Simulation summary

| Formula | Space group | System | Theory | Remark | Result | experiment |
|---|---|---|---|---|---|---|
| Cu₂MoBr₆ | R3̄ | - | r2SCAN+D3(BJ) | - | lowest optical phonon at the zone centre (negative if imaginary) 45.50 cm⁻¹ | - |
| Ni₂SnO₄ | Fd3̄m | - | GGA-PBEsol | not the ground state | bulk modulus 185 GPa | - |
| Cu3Mn | R-3m | - | r²SCAN | not the ground state | net magnetic moment 1.03 μB/atom | - |
| Sc₂HgIn | Fm3̄m | - | AM05 | - | lowest optical phonon at the zone centre (negative if imaginary) 89.53 cm⁻¹ | - |
| Tl₂ThSnS₄ | P2/m | - | GGA-PBEsol | - | formation energy -1.00 eV/atom | - |
| Cd₂YAsO₆ | R3 | - | QSGW | - | calculated smallest direct gap 4.540 eV | - |
| CeFeGe₃ | I4mm | +2% uniaxial strain parallel to [001] | GGA-PBEsol | doubtful: the average over energy may be far from the value at the Fermi level itself, and can even change the other way | density of states within about 0.2 eV of the Fermi level 1.105 states/eV per atom | - |
| SnGeSi | P3m1 | - | GFN1-xTB (tight binding) | without LO-TO splitting | highest zone-center phonon frequency 438 cm-1 | - |
| Sc₆InN₇ | I4/mmm | - | r²SCAN | - | volume 11.6 Å³/atom | - |
| NaKInGaF₆ | F4̄3m | +4.5% shear, axes [001] and [110] | r²SCAN | - | lowest optical phonon at the zone centre (negative if imaginary) 29.50 cm⁻¹ | - |
| MoVTe4 | P-6m2 | -4.5% uniaxial strain along [1-100] | DFT-LDA | - | calculated band gap 0.00 eV | - |
| MoW3Ir2Cu2 | C222 | - | r²SCAN | - | mean distance from Mo to its 12 nearest neighbours 2.730 Å | - |
| WHfNbO6 | P1 | on the lattice of WHfTiO6 | GGA-PBEsol | - | density of states within about 0.2 eV of the Fermi level 0.527 states/eV per atom | - |
| ordered Ge₀.₂₅Si₀.₇₅ | P3m1 | +2.4% (0001) biaxial strain | WC | - | energy relative to the unstrained cell 15.20 meV/atom; mean in-plane stress, positive in tension 4.720 GPa | - |
| CdSn₃O₄ | Amm2 | +1% (001) biaxial strain | vdW-DF2 | - | volume 21.2 Å³/atom | - |
| GaAl₂BP₄ | P3m1 | +1.5% (0001) biaxial strain | DD-r2SCANH | - | calculated smallest direct gap 1.444 eV | - |
| chromium diselenide (CrSe₂) | Pa3̄ | - | HISS | - | calculated band gap 0.00 eV | CrSe2 (1H (trigonal prismatic) monolayer, P63/mmc): band gap 0.75 eV (monolayer, film, nanostructure, scanning tunneling spectroscopy) |
| digallium tritelluride (Ga₂Te₃) | Cc | - | GGA-PBEsol | - | volume 30.5 Å³/atom | - |
| NaAgCdSnS₄ | I4̄ | - | GGA-PBEsol | - | elastic constant C33 66.87 GPa; elastic constant C44 15.32 GPa; Poisson's ratio (Hill average) 0.378; longitudinal speed of sound in a polycrystal 3.963 km/s; transverse speed of sound in a polycrystal 1.758 km/s; elastic Debye temperature 202.2 K | - |
| AgAuCuNbTe₄ | P222 | - | HSE | - | formation energy -0.38 eV/atom | - |
| 3R-molybdenum(IV) sulfide | - | -2% uniaxial strain parallel to [11̄00] | HSE06+D3 | - | lattice constant a 3.093 Å; density 5.081 g/cm³; mean distance to the nearest neighbour 2.365 Å; shortest distance from Mo to its first shell of neighbours 2.365 Å; longest distance from Mo to its first shell of neighbours 2.382 Å; mean transverse strain 0.451 % | unstrained MoS2 (3-layer polytype, R3m): a = 3.17, c = 18.38 Å; unstrained MoS2 (3R, R3m): density 5.0098 g/cm³ (single crystal) |
| CSi₃ | P6̄m2 | +1.5% (0001) biaxial strain | HSE | - | calculated band gap 0.00 eV | - |
| In₃Se₂S₂ | C2/m | -4.5% (001) biaxial strain | HSE | - | density of states within about 0.2 eV of the Fermi level 0.176 states/eV per atom; energy relative to the unstrained cell 32.85 meV/atom; mean in-plane stress, positive in tension -5.050 GPa | - |
| Au₂HgGeS₂Te₂ | C2 | - | GGA-PBEsol | - | formation energy -0.08 eV/atom | - |
| chalcopyrite CuBS₂ | - | +4.5% uniaxial deformation along [001], cell otherwise fixed | PBEsol+D3 | - | calculated smallest direct gap 1.972 eV | unstrained CuBS2 (I-42d): band gap 3.61 eV (powder, UV-Vis diffuse reflectance) |
| Ti₇Ge | Pm3̄ | - | HSE | without LO-TO splitting | highest zone-center phonon frequency 321 cm-1 | - |
| tetragonal rutile stannic oxide | - | +0.75% (100) biaxial strain | PET-MAD-S 1.6 (machine-learned potential) | - | energy relative to the unstrained cell 1.306 meV/atom; mean in-plane stress, positive in tension 2.226 GPa | - |
| SnHgS₂ | P3m1 | - | SCAN+rVV10 | - | volume 26.9 Å³/atom | - |
| PdO₂F₂ | P1̄ | - | vdW-DF-cx | - | volume 13.1 Å³/atom | - |
| Zn₆SeO₅ | P31m | - | PET-MAD-S 1.6+D3(BJ) (machine-learned potential) | - | volume 13.0 Å³/atom | - |
| BaSrPdGa | R3m | under 6 GPa | vdW-DF2 | - | volume 27.5 Å³/atom | - |
| ZrSi2-type hafnium digermanide | - | -0.75% (001) biaxial strain | HSE | - | volume 17.6 Å³/atom | unstrained HfGe2 (Cmcm): volume 18.03 Å³/atom (diffraction) |